Calculated properties

Mg5In2 in Ibam
functional: r²SCAN
theoretical density: 3.64 g/cm3
formation energy with respect to competing phases: -1 meV per atom
cohesive energy Ec: 2.03 eV per atom
Fermi-level density of states: 0.35 per eV per atom

Sr₂SnO₄ in P4₂/ncm, no. 138
functional: r²SCAN+rVV10
magnetization M: 0.00 μB/atom

ilmenite-type MgSnO3 in R-3
functional: G0W0@r²SCAN, before the exciton
theoretical QP gap Eg (G₀W₀, no e–h interaction): 5.33 eV

AlZr₄N₃ in P6₃/mmc, no. 194
functional: r²SCAN
minimum swap energy ΔE_swap over pairs of unlike atoms: 3.20 eV

Ni₆AlTe₂ in I4mm, no. 107
functional: r²SCAN
average volume per atom: 14.3 Å^3/atom

NbBe in Pm-3m, no. 221, (211)-oriented surface
functional: r²SCAN+rVV10
work function φ: 3.54 eV

Pd2CuAl4 in P4/mmm
functional: r²SCAN+rVV10
surface energy for the energetically favored orientation and termination: 1.45 J/m2

Sm₂OS₂ in P2₁/c, no. 14
functional: HSE
formation enthalpy: -2.81 eV per atom

LaRhGa₃ in Cmcm, no. 63, neutral vacancy on the Ga sublattice (V_Ga), Ga-rich
functional: r²SCAN
E_form: 2.05 eV

Sc₂Te in P4/nmm, no. 129
functional: r²SCAN
theoretical density: 5.28 g/cm3
cohesive energy Ec: 4.33 eV per atom
Fermi-level density of states: 0.537 per eV per atom

ZrPt₂Si₂ in I4/mmm, no. 139, (101)-oriented surface
functional: r²SCAN
remark: perhaps lowered by a distortion
surface energy σ: 1.34 J/m2

chalcopyrite MgSiAs₂
functional: evGW0 from r²SCAN
smallest direct gap from eigenvalue self-consistent GW0: 2.17 eV
experiment: band gap = 1.83 eV